DFT results

[r²SCAN] ZnMnCr4S8 in F-43m, #216: volume = 18.1 Å³ per atom
[r²SCAN] V2H in P42/nmc, #137: volume = 9.7 Å³ per atom
[r²SCAN] MgH2 in P4/nmm, #129: volume = 8.5 Å³ per atom [expt.: MgH2 (P42/mnm): volume 10.27 Å³/atom (diffraction)]
[r²SCAN+U] Co3PdF12 in P-1, #2: volume = 12.0 Å³ per atom
[r²SCAN+rVV10] PtTe2 in Pbca, #61: volume = 27.9 Å³ per atom [expt.: PtTe2 (P-3m1): volume 24.43 Å³/atom (diffraction)]
[r²SCAN] Sr3LaN6 in R3c, #161: volume = 15.5 Å³ per atom
[r²SCAN] CaCuSi in P63/mmc, #194: volume = 20.1 Å³ per atom
[r²SCAN] LaFeIrSi2 in I-4m2: volume = 17.2 Å³ per atom
[r²SCAN] Sb2O5 in I-4, #82: volume = 17.8 Å³ per atom [expt.: Sb2O5 (C2/c): volume 11.37 Å³/atom (diffraction)]
[r²SCAN+rVV10] YI3 in P63/mcm, #193: volume = 43.6 Å³ per atom [expt.: YI3 (R-3): volume 42.23 Å³/atom (293 K, diffraction)]
[r²SCAN] MnAlSi in Fdd2, #43, no spin: volume = 11.9 Å³ per atom
[r²SCAN+rVV10] LiBaBi in Pnma, #62: volume = 32.0 Å³ per atom